Calculated properties

compound, space group, case, measured, functional, remark, result
SrFeO2Cl(010) surface, No. 12, 7.8 Å thin film, -, PBEsol, not the ground state, ionisation energy 3.75 eV
InTeS2(10-10) surface, No. 166, 4.4 Å thin film, -, PET-OMAD-S (machine-learned potential), -, E_surf 0.45 J m-2
TiNbSi, Ima2, -, -, HSE06, -, density of states within about 0.4 eV of the Fermi energy 0.465 states/eV per atom
CoPtIr2Ge2Si6, Pm, -, -, HSE06, -, density of states within about 0.4 eV of the Fermi energy 0.224 states/eV per atom; mixing energy relative to CoIrGeSi3 and PtIrGeSi3 in the R3m structure 11.25 meV per atom
BaZn2Sb2(11-20) surface, No. 164, 9.1 Å thin film, -, optB88-vdW, -, ionisation energy 3.43 eV
Cr3CoTe8, No. 12, -, -, MACE-MPA-0 (machine-learned potential), doubtful: it includes the strain energy of another functional's geometry, formation energy from the elements -0.19 eV/atom
Bi3InTe6(010) surface, No. 36, 7.6 Å thin film, -, r2SCAN, -, E_surf 0.15 J m-2
ScHfIrCo, No. 216, "neutral iridium antisite on the hafnium site (Ir_{Hf}), simulation box of 32 atoms", -, optPBE-vdW, -, density of states within about 0.4 eV of the Fermi energy 0.643 states/eV per atom; near-E_F spin polarization -1.35 %; net magnetic moment of the simulation cell (spin only) 7.914 μB; maximum spin magnetic moment on a single atom 1.098 μB
Ti2Rh(110) surface, No. 139, 6.4 Å thin film, -, r²SCAN+D3(BJ)-ATM, -, E_surf 2.54 J m-2
YScTe3(010) surface, No. 11, 8.4 Å thin film, -, HISS+SOC, -, calculated E_g 1.79 eV
Ga2SeS, R-3m, "neutral Ga-on-S antisite, 32-atom cell", -, LDA, "doubtful: the moment doesn't fit the electron count, so bands are partly filled on this k-mesh", net magnetic moment of the simulation cell (spin only) 0.545 μB; maximum spin magnetic moment on a single atom 0.086 μB
SrTiO3, Amm2, -, "SrTiO3 (isometric, Pm-3m): density = 5.13 g/cm³ (single crystal)", PBEsol, -, unit-cell parameter a 3.894 Å; mass density 5.146 g cm⁻³; nearest-neighbor distance averaged over all atoms 2.074 Å; average distance from Sr to its 12 nearest neighbors 2.756 Å
Zr3TiSe8, No. 166, "isolated sheet, layer count 1", -, HSE06+D3, -, ionisation energy 5.99 eV
CsYMnBr6, P312, "(11-20) surface, 10.5 Å film", -, r2SCAN, -, ionisation energy 6.28 eV
Ti4AgC3, No. 194, "substitutional copper impurity at the silver site (Cu_{Ag}), 16.7% Cu substitution", -, r²SCAN+SOC, -, density of states within about 0.4 eV of the Fermi energy 0.433 states/eV per atom
kesterite-type Cu2ZnGeS4, -, "substitutional bismuth impurity at the germanium site (Bi_{Ge}), 1/4 substitution", "undoped Cu2ZnGeS4 (I-4): band gap = 2.25 eV (single crystal, spectroscopic ellipsometry at room temperature)", r²SCAN-L, -, calculated largest energy gap near the Fermi level 0.614 eV; calculated electronic gap between occupied and empty levels 0.000 eV
SnSe3(100) surface, No. 11, 11.1 Å thin film, -, PBEsol, -, nearest-neighbor distance averaged over all atoms 2.487 Å; extent of the slab's atomic coordinates along the surface normal 8.899 Å; shortest interatomic distance 2.210 Å
NbTe4(100) surface, No. 124, 19.5 Å thin film, -, AM05, -, workfunction 4.69 eV
Ti2C, P-3m1, "(10-10) surface, 10.5 Å film", -, r2SCAN, -, calculated E_g 0.00 eV
ScAgSn(11-20) surface, No. 187, 11.7 Å thin film, -, HSE06, -, calculated E_g 0.00 eV
GaNbO4(110) surface, No. 109, 9.3 Å thin film, -, HSE06, -, electron affinity 4.83 eV
La2PtPd2(100) surface, No. 71, 12.4 Å thin film, -, r²SCAN+SOC, doubtful: it includes the strain energy of another functional's geometry, E_surf 1.21 J m-2
MgZn4S4Se, No. 44, -, -, HSEsol, -, calculated E_g 2.95 eV
MgZn2Te3(100) surface, No. 119, 8.7 Å thin film, -, WC, -, ionisation energy 5.42 eV